Simulation summary

Calculations on a (11-20)-oriented hexagonal ZnLaSi surface (space group P-6m2) (16.7 Å film) with r²SCAN yield a vacuum work function of 3.44 eV.
Calculations on a (100)-oriented tetragonal Co8Fe surface (space group I4/mmm) (11.1 Å film) with GGA-PBEsol yield an electronic DOS in a window of about ±0.2 eV centered on the Fermi energy of 1.133 states/eV per atom, a spin polarization ratio near the Fermi energy of -67.47 % and a maximum local spin moment of 2.570 μB.
Calculations on Ti on the Nb site (TiNb) (site 1 of 2) in orthorhombic Nb3HfC4 (space group Cmmm) (1 in 12) with r²SCAN yield an electronic DOS in a window of about ±0.4 eV centered on the Fermi energy of 0.316 states/eV per atom.
With GGA-PBEsol, we obtain for a neutral Cu vacancy in Sc3CuO (space group Cmcm) (30-atom cell) an electronic DOS in a window of about ±0.4 eV centered on the Fermi energy of 0.847 states/eV per atom.
Calculations on a neutral vacancy on the Rh sublattice (VRh) in tetragonal AgRhCa2N (space group P4/mmm) (30-atom cell) with PBEsol+DMFT yield a long-time d-shell moment in the paramagnet (maximum over sites) of 0.149 μB and an instantaneous d-shell moment (maximum over sites) of 1.177 μB.
With r²SCAN, we obtain for a neutral vacancy on the Hg sublattice (VHg) (site 1 of 2) in rhombohedral Zn5Hg2S6Te (space group R3m) (42-atom cell, from the pure elements) a defect formation enthalpy ΔHf of 1.86 eV.
With HSE06, we obtain for Co6HfZr2Si6 (space group Fmmm) a theoretical band gap of 0.00 eV.
With OFR2, we obtain for monoclinic MoW2TaSe8 (space group Cm) an electronic DOS in a window of about ±0.4 eV centered on the Fermi energy of 0.276 states/eV per atom.
Calculations on tetragonal Al4CuNi2Co (space group P4mm) with LDA yield an electronic DOS in a window of about ±0.4 eV centered on the Fermi energy of 0.393 states/eV per atom, a spin polarization ratio near the Fermi energy of 1.99 % and a maximum local spin moment of 0.346 μB.
With HSE06, we obtain for the (100) surface of Li2RaSnSe4 (space group I-42m) (10.7 Å film) a surface energy of 0.34 J/m^2.
Calculations on tetragonal RhIr2Nb (space group P4/mmm) with optB88-vdW yield a C33 of 469.6 GPa, a C44 of 217.4 GPa and a Voigt-Reuss-Hill Poisson ratio ν_VRH of 0.246.
With r²SCAN, we obtain for a neutral Ga vacancy (site 5 of 5) in InGa5Sb6 (space group P3m1) (36-atom cell) an avg. 1NN radial relaxation around the defect (+ outward, − inward) of -0.268 angstrom and a max. displacement of host atoms of 0.287 angstrom.
With GGA-PBEsol, we obtain for a (110)-oriented cubic MoV surface (space group Fd-3m) (4.3 Å film) a vacuum work function of 4.64 eV.
With rVV10, we obtain for trigonal PtLaI (space group P-3m1) a C13 of 22.88 GPa, a C33 of 39.40 GPa, a C44 of 11.80 GPa and a Voigt-Reuss-Hill Poisson ratio ν_VRH of 0.344.
Calculations on Te on the Br site (TeBr) (site 1 of 3) in orthorhombic ZrIBr2 (space group Amm2) (1 in 16) with mBEEF (remark: doubtful: it includes the strain energy of another functional's geometry) yield a ΔE_sub of 1.12 eV.
Calculations on Ge on the Al site (GeAl) in tetragonal Al2ZnW (space group I4/mmm) (1 in 18) with r²SCAN yield a ΔE_sub of 0.91 eV.
With r²SCAN, we obtain for LaMn12 (space group I4/mmm) (remark: doubtful) an electronic DOS in a window of about ±0.4 eV centered on the Fermi energy of 0.832 states/eV per atom, a spin polarization ratio near the Fermi energy of -3.66 % and a maximum local spin moment of 2.482 μB.
With HSE06, we obtain for Cu substituting for Mo in MoIr3 (space group P63/mmc) (1 in 6) a ΔE_sub of 1.38 eV.
With r²SCAN, we obtain for trigonal TiSiC2 (space group P3m1) a formation enthalpy of -0.26 eV/atom.
With r²SCAN, we obtain for tetragonal Ga3Ni2Co (space group P4/mmm) an a of 2.814 angstrom and a lattice constant c of 8.931 angstrom.
With HSE06, we obtain for chalcopyrite silver aluminium diselenide a theoretical band gap of 2.32 eV. In the lab, it shows a band gap of 2.55 eV.
With rVV10, we obtain for monoclinic NbTeSe (space group Cm) a mean atomic volume of 25.8 Å³ per atom.
Calculations on a (010)-oriented monoclinic BiIn3Se surface (space group P21/m) (8.9 Å film) with GGA-PBEsol yield a surface energy of 0.33 J/m^2.
Calculations on neutral antisite Fe on the Ni sublattice (FeNi) (site 1 of 2) in trigonal Ni3Co8Fe (space group P-31m) (36-atom cell) with r²SCAN yield an electronic DOS in a window of about ±0.4 eV centered on the Fermi energy of 0.788 states/eV per atom, a spin polarization ratio near the Fermi energy of -63.23 %, a net μ_spin per cell of 59.18 μB and a maximum local spin moment of 2.962 μB.
With GGA-PBEsol, we obtain for monoclinic ordered Ga0.2Al0.8P0.4Sb0.1As0.5 (space group C2) a mean atomic volume of 22.4 Å³ per atom.
Calculations on neutral antisite I on the Mn sublattice (IMn) in cubic MnRb2I6 (space group Fm-3m) (36-atom cell) with LDA yield a net μ_spin per cell of 10 μB and a maximum local spin moment of 3.704 μB.
With r²SCAN, we obtain for a (110)-oriented cubic SnCuAg surface (space group F-43m) (4.3 Å film) an electronic DOS in a window of about ±0.2 eV centered on the Fermi energy of 0.640 states/eV per atom.
Calculations on Ba3CaSr2Fe2O12 (space group P-4) with MS-PBEl (remark: doubtful) yield an electronic DOS in a window of about ±0.4 eV centered on the Fermi energy of 0.382 states/eV per atom and a spin polarization ratio near the Fermi energy of -90.16 %.
With r2SCAN+rVV10, we obtain for Sn on the Se site (SnSe) in zinc-blende beryllium selenide (1 in 27) a net μ_spin per cell of 2 μB and a maximum local spin moment of 0.346 μB.
Calculations on S on the O site (SO) in rhombohedral InSc3O (space group R-3m) (1 in 7) with HSE06 yield an electronic DOS in a window of about ±0.4 eV centered on the Fermi energy of 0.576 states/eV per atom.
Calculations on AgGaSe2 (space group Pna21) with r²SCAN yield a mean atomic volume of 25.0 Å³ per atom. Experiment gives AgGaSe2 (I-42d) a volume of 24.26 Å³/atom (diffraction).
With r2SCAN+D3(BJ), we obtain for a (11-20) slab of ordered Mg0.5Hg0.5I (about 8 Å thick (on the ordered crystal's own axes), with Br for the outermost I) an ionization energy of 5.40 eV.